First-principles data

We ran DFT (r2SCAN) on Zr7In3N2 (Cmmm) and found that its formation energy is -0.88 eV/atom.
We ran DFT (r2SCAN) on a Mo3Ru(100) slab (No. 223) and found that its work function is 4.45 eV.
We ran DFT (r2SCAN) on CmZrO4 (No. 227) and found that its largest atomic moment is 5.73 μB, its magnetisation is 0.00 T and its lead of parallel spins over the best other order is -25 meV per magnetic atom.
We ran RPBE on a La4InTe3(100) slab (No. 221) and found that its adsorption energy of whole N2 in RPBE is -0.72 eV.
We ran DFT (r2SCAN) on TiNbCoNiSi2 (No. 31) and found that its bulk modulus is 211 GPa.
We ran r²SCAN+U on CuNi4O5 (No. 58) and found that its largest atomic moment is 1.65 μB, its magnetisation is 0.00 T and its lead of parallel spins over the best other order is -100 meV per magnetic atom.
When Ca2Pd9Hg (No. 123) is calculated with DFT (r2SCAN), the volume is 16.8 Å³/atom.
We ran DFT (r2SCAN) on a PtGe2O6(211) slab (No. 136) and found that its surface energy is 1.51 J/m2.
When Bi2MgO5 (Pbca) is calculated with DFT (r2SCAN), the formation energy is -1.54 eV/atom.
When Ti3NbAl2 (No. 164) is calculated with DFT (r2SCAN) (remark: the magnetic order is undecided), the largest atomic moment is 0.08 μB, the magnetisation is 0.01 T, the size of the spin polarisation at Fermi level is 9 % and the lead of parallel spins over the best other order is 0.0 meV per magnetic atom.
We ran DFT (r2SCAN) on CsBC8 (No. 194) and found that its net magnetic moment is 0.00 μB/atom.
When Hg2Sb2O7 (Fd-3m) is calculated with DFT (r2SCAN), the volume is 12.8 Å³/atom.
When La5O6 (C2/m) is calculated with DFT (r2SCAN), the net magnetic moment is 0.00 μB/atom.
When a LiNi5Sn3(011) slab (No. 63) (ISPIN = 1) is calculated with DFT (r2SCAN), the surface energy is 1.03 J/m2.
We ran r²SCAN+rVV10 on CsSi (I-42m) and found that its density is 3.24 g/cm³, its energy above competing phases is 96 meV/atom and its cohesive energy is 2.89 eV/atom.
When a GdSc23Te12Se24(011) slab (No. 25) is calculated with r²SCAN+rVV10 (remark: may be polar), the surface energy is 0.65 J/m2.
When a MnFe2Si3(151) slab (No. 65) is calculated with DFT (r2SCAN), the surface energy is 1.77 J/m2.
We ran r²SCAN+rVV10 on an YO(02-21) slab (No. 166) and found that its surface energy is 1.22 J/m2.
We ran DFT (r2SCAN) on AlV4SiO8 (F-43m) and found that its density is 4.62 g/cm³, its energy above competing phases is -4 meV/atom, its cohesive energy is 6.28 eV/atom and its states at Fermi level is 0.12 per eV per atom.
When Hf16Ta2CdGa4C12Bi4 (P2/m) is calculated with r²SCAN+rVV10, the calculated band gap is 0.00 eV.
We ran r²SCAN+rVV10 on KNaSn2O3 (No. 198) and found that its bulk modulus is 33 GPa.
When LiGaO2 (No. 141) is calculated with r²SCAN+rVV10, the net magnetic moment is 0.00 μB/atom.
We ran hybrid DFT (HSE06) on GeAsSe (No. 52) and found that its calculated band gap is 2.27 eV.
When Li5AgAs2 (I-42d) is calculated with r²SCAN+rVV10, the calculated least direct gap is 1.39 eV.
We ran hybrid DFT (HSE06) on TmBiS3 (P213) (remark: 4f levels left out) and found that its calculated least direct gap is 2.89 eV.
When SbS2 (No. 164) is calculated with r²SCAN+rVV10, the exfoliation energy is 21.4 meV/Å² and the exfoliation energy without the dispersion term is 4.7 meV/Å².
When a TlInCl2(310) slab (No. 99) is calculated with r²SCAN+rVV10, the surface energy is 0.30 J/m2.
We ran r²SCAN+rVV10 on BiB3S6 (No. 205) and found that its net magnetic moment is 0.00 μB/atom.
When PbGa2S4 (No. 70) is calculated with hybrid DFT (HSE06), the calculated least direct gap is 3.28 eV and the calculated band gap with spin-orbit coupling is 2.74 eV. In experiments on it, the smallest direct gap is 2.91 eV (300 K, optical absorption) and the band gap is 2.38 eV (orthorhombic).
When a L10 PtHg(201) slab is calculated with DFT (r2SCAN), the surface energy is 0.82 J/m2.
We ran r²SCAN+rVV10 on LiMg2AgAs2 (No. 122) and found that its bulk modulus is 59 GPa.
We ran DFT (r2SCAN) on a TaW2CoB3(130) slab (No. 63) and found that its work function is 4.78 eV.